DFT results

formula  space group  case  theory  remark  result  measured
Re6Cl17F  Cm, no. 8  -  HSE06  -  calculated widest gap near the Fermi level 1.503 eV; calculated gap between filled and empty levels 1.503 eV  -
ordered In0.8Ga0.2P0.2Sb0.8  Cm, no. 8  neutral V_Sb (site 1 of 4), 30-atom supercell  HSE06  -  calculated widest gap near the Fermi level 0.398 eV; calculated gap between filled and empty levels 0.000 eV  -
tetragonal sodium thioantimonate  P-421c, no. 114  neutral V_Sb, 32-atom supercell  HSE06  -  calculated widest gap near the Fermi level 1.344 eV; calculated gap between filled and empty levels 1.344 eV; net spin moment of the cell 3 μB; largest spin moment on one atom 0.506 μB  -
In2GaN3  P-4m2  Zn substituting for In (site 3 of 3), 1 in 16  HSE06  -  calculated widest gap near the Fermi level 0.956 eV; calculated gap between filled and empty levels 0.000 eV  -
ordered Hf0.6Zr0.4S1.2Se0.8  P3m1, no. 156  neutral V_Hf (next to 6 S), 45-atom supercell  r2SCAN+D3(BJ)  -  calculated widest gap near the Fermi level 0.494 eV; calculated gap between filled and empty levels 0.494 eV  -
Cs4HClBr2  P2/m, no. 10  -  HSE06  -  calculated widest gap near the Fermi level 4.193 eV; calculated gap between filled and empty levels 4.193 eV  -
cobalt pyroborate (Co2B2O5)  P-1, no. 2  F_O (site 5 of 5), on 1 of 20 sublattice sites  r²SCAN  doubtful: the cell isn't fully relaxed  calculated widest gap near the Fermi level 0.592 eV; calculated gap between filled and empty levels 0.377 eV  -
Cu2ZnI4  P-42m  neutral Cu-on-Zn antisite, 28-atom cell  HSE06  -  calculated widest gap near the Fermi level 2.714 eV; calculated gap between filled and empty levels 0.000 eV  Cu2ZnI4 (I-42m): band gap 3.1 eV (film, optical absorption)
Y3BiO7  P-1  Ge substituting for Bi (site 2 of 2), 1 in 4  r²SCAN  -  calculated widest gap near the Fermi level 1.989 eV; calculated gap between filled and empty levels 0.102 eV  -
ordered Ge1.5Si1.5C4  R3m, no. 160  P_Si (site 2 of 3), 8.33% P-doped  HSE06  -  calculated widest gap near the Fermi level 1.188 eV; calculated gap between filled and empty levels 0.000 eV  -
La2Y3LuO9  P3m1, no. 156  neutral V_O (site 5 of 9), 45-atom supercell  DD-RSH-CAM  -  calculated widest gap near the Fermi level 3.576 eV; calculated gap between filled and empty levels 2.760 eV  -
rhombohedral UCaO4  -  -  M06-SX  -  calculated widest gap near the Fermi level 4.542 eV; calculated gap between filled and empty levels 4.542 eV  -
ordered MgGe0.5Si0.5O3  P21/c, no. 14  -  r2SCAN+D3(BJ)  -  calculated widest gap near the Fermi level 5.175 eV; calculated gap between filled and empty levels 5.175 eV  -
ordered ZnSiP1.5As0.5  C2, no. 5  Sb_As, on 1 of 4 sublattice sites  HSE06  -  calculated widest gap near the Fermi level 1.820 eV; calculated gap between filled and empty levels 1.820 eV  -
tetragonal barium tungstate  -  Lu_Ba, on 1 of 4 sublattice sites  HSE06  -  calculated widest gap near the Fermi level 4.147 eV; calculated gap between filled and empty levels 0.187 eV; largest spin moment on one atom 0.609 μB  -
ordered GaP0.375As0.625  Cm, no. 8  neutral V_Ga (site 6 of 8), 32-atom supercell  HSE06  -  calculated widest gap near the Fermi level 1.367 eV; calculated gap between filled and empty levels 0.000 eV  -
ferroelectric lithium tantalate  -  -  rMS-RPBEl  -  calculated widest gap near the Fermi level 4.053 eV; calculated gap between filled and empty levels 4.053 eV  band gap 4.7 eV
post-titanite CaGe2O5  -  substitutional vanadium impurity at the germanium site (6-fold site), on 1 of 8 sublattice sites  r2SCAN+rVV10  -  calculated widest gap near the Fermi level 1.463 eV; calculated gap between filled and empty levels 1.276 eV  -
alpha-magnesium nitride  -  Sn_Mg, on 1 of 24 sublattice sites  GW (G₀W₀@r2SCAN)  -  calculated widest gap near the Fermi level 1.180 eV; calculated gap between filled and empty levels 0.837 eV  undoped Mg3N2 (anti-bixbyite, Ia-3): band gap 2.8 eV
MgZn5SeTe5  P3m1, no. 156  -  HSE06  -  calculated widest gap near the Fermi level 2.206 eV; calculated gap between filled and empty levels 2.206 eV  -
KScSeTe  R3m, no. 160  neutral Te_Se, 28-atom supercell  MS1  -  calculated widest gap near the Fermi level 1.285 eV; calculated gap between filled and empty levels 1.285 eV  -
wolframite-type scandium tantalate  -  As_O (next to 2 Sc and 1 Ta), on 1 of 16 sublattice sites  HSE06  -  calculated widest gap near the Fermi level 1.720 eV; calculated gap between filled and empty levels 1.720 eV; net spin moment of the cell 1 μB; largest spin moment on one atom 0.417 μB  -
RaBiO2I  Cmcm, no. 63  -  HSE06  -  calculated widest gap near the Fermi level 3.899 eV; calculated gap between filled and empty levels 3.899 eV  -
CsLiHgTe2  I-4m2, no. 119  Na_Li, on 1 of 5 sublattice sites  PBE0  -  calculated widest gap near the Fermi level 2.010 eV; calculated gap between filled and empty levels 2.010 eV  -
Ruddlesden–Popper Sr3Ti2O7  I4/mmm, no. 139  Si_Ti, on 1 of 8 sublattice sites  mBEEF  -  calculated widest gap near the Fermi level 2.320 eV; calculated gap between filled and empty levels 2.320 eV  undoped Sr3Ti2O7 (I4/mmm): band gap 3.14 eV (powder, UV-visible diffuse reflectance)
In5Al2Sb7  P1  neutral In vacancy (site 3 of 3), 42-atom cell  HSE06  doubtful: the k-mesh, or the interpolation on it, may be too coarse  calculated widest gap near the Fermi level 0.672 eV  -
Al3PAs2  I-4m2, no. 119  neutral H_i, 30-atom supercell  DD-RSH-CAM  doubtful: a hybrid seldom loses a moment, so this one has probably kept a false state from its start  calculated widest gap near the Fermi level 1.493 eV; calculated gap between filled and empty levels 0.000 eV; net spin moment of the cell 0.000 μB; largest spin moment on one atom 0.000 μB  -
HfSiC2  P-4m2  -  HSE06  -  calculated widest gap near the Fermi level 0.505 eV; calculated gap between filled and empty levels 0.505 eV  -
RbInW2O8  P-3m1, no. 164  -  HSEsol  -  calculated widest gap near the Fermi level 6.421 eV; calculated gap between filled and empty levels 6.421 eV  -
ordered Sc0.5Al0.5N  Pmc21, no. 26  neutral Al_i, 32-atom supercell  RS-DDH  doubtful: the moment doesn't fit the electron count, so bands are partly filled on this k-mesh  calculated widest gap near the Fermi level 2.031 eV; calculated gap between filled and empty levels 0.000 eV; net spin moment of the cell 1.25 μB; largest spin moment on one atom 0.086 μB  -
CuAuF5  C2/c  neutral Cu vacancy, 28-atom cell  GW (G₀W₀@r2SCAN)  doubtful  calculated widest gap near the Fermi level 1.440 eV  -
Ba2MgB2S6  C2/m, no. 12  -  r2SCAN+D4  -  calculated widest gap near the Fermi level 2.129 eV; calculated gap between filled and empty levels 2.129 eV  -